First-principles data

## CdCs3Br5 (space group #140), zinc dopant on a cadmium site, site fraction 1/4
HSE06 hybrid DFT results
calculated widest gap near the Fermi level: 4.425 eV
calculated gap between filled and empty levels: 4.425 eV

## ordered ZnS0.2Se0.4Te0.4 (space group #8)
mBJ results
calculated widest gap near the Fermi level: 2.309 eV
calculated gap between filled and empty levels: 2.309 eV

## VMgO3 (space group #63), zinc dopant on a vanadium site, 25% Zn doping
DD-r2SCANH results
remark: doubtful
calculated widest gap near the Fermi level: 4.076 eV

## AlGaO3 (space group #8), neutral gallium-on-aluminum antisite (site 1 of 3), 30 atoms per supercell
HISS results
calculated widest gap near the Fermi level: 5.822 eV
calculated gap between filled and empty levels: 5.822 eV
experiment: AlGaO3 (alloy, R-3c): band gap 6.45 eV (film, XPS energy-loss onset)

## In2Al3P3Sb2 (space group R3m)
HSEsol results
calculated widest gap near the Fermi level: 0.347 eV
calculated gap between filled and empty levels: 0.347 eV

## TiSnO3, neutral tin vacancy in a sheet, 30 atoms per supercell
HSE06 hybrid DFT results
calculated widest gap near the Fermi level: 3.360 eV
calculated gap between filled and empty levels: 3.360 eV

## MnTl2NaCl6 (space group #87), cadmium dopant on a sodium site, site fraction 1/5
GAM results
calculated widest gap near the Fermi level: 1.649 eV
calculated gap between filled and empty levels: 0.000 eV

## Be2H4BNO3F2 (space group #146)
DD-RSH-CAM results
calculated widest gap near the Fermi level: 11.43 eV
calculated gap between filled and empty levels: 11.43 eV
experiment: Be2H4BNO3F2 (R32): optical gap 8.12 eV (UV absorption edge)

## Gd2Hf2O7 (space group Fd-3m), Bi substituting for Hf, 1 in 8
RS-DDH results
calculated widest gap near the Fermi level: 2.290 eV
calculated gap between filled and empty levels: 1.602 eV
net spin moment of the cell: 57 μB
largest spin moment on one atom: 6.937 μB

## InAl3N4 (space group Cmmm), Cd substituting for In, 1 in 4
HSE06 hybrid DFT results
remark: doubtful: the k-mesh, or the interpolation on it, may be too coarse
calculated widest gap near the Fermi level: 3.214 eV
net spin moment of the cell: 1 μB
largest spin moment on one atom: 0.125 μB

## TiSn3S6Se2 (space group P-3m1), neutral Se vacancy, 36-atom cell
B3PW91 results
remark: doubtful: the cells may differ in a second way, such as a distortion that only some of them made, so their differences needn't come from the stated change
calculated widest gap near the Fermi level: 1.388 eV
calculated gap between filled and empty levels: 1.388 eV

## K2Li3I5 (space group C2/m)
HSE06+SOC results
calculated widest gap near the Fermi level: 4.630 eV
calculated gap between filled and empty levels: 4.630 eV

## AsTe2 (space group #4)
HSE06+D3(BJ) results
calculated widest gap near the Fermi level: 0.331 eV
calculated gap between filled and empty levels: 0.331 eV

## β-ZnP2 (space group P21/c), Be substituting for Zn (site 1 of 2), 1 in 8
r2SCAN meta-GGA results
calculated widest gap near the Fermi level: 0.999 eV
calculated gap between filled and empty levels: 0.999 eV
experiment: undoped ZnP2 (beta, monoclinic, P21/c): band gap 1.6 eV (exciton optical spectroscopy)

## HfTiPt2Se8, Nb substituting for Pt (site 1 of 2) in a sheet, 1 in 4
HSE06 hybrid DFT results
calculated widest gap near the Fermi level: 1.034 eV
calculated gap between filled and empty levels: 1.034 eV
net spin moment of the cell: 1 μB
largest spin moment on one atom: 0.477 μB

## Zn2Sn3MgO6 (space group #8), neutral tin vacancy (site 3 of 3), 24 atoms per supercell
rVV10 results
calculated widest gap near the Fermi level: 1.505 eV
calculated gap between filled and empty levels: 0.068 eV